DFT results

Crystal & Symmetry & Method & Calculated direct gap Eg^dir [eV] & observed \\
\hline
cubic calcium palladium oxide CaPd3O4 & Pm-3n, #223 & HSE06 hybrid DFT & 0.34 & band gap 0.25 eV (cubic NaPt3O4-type, ceramic, transport measurements) \\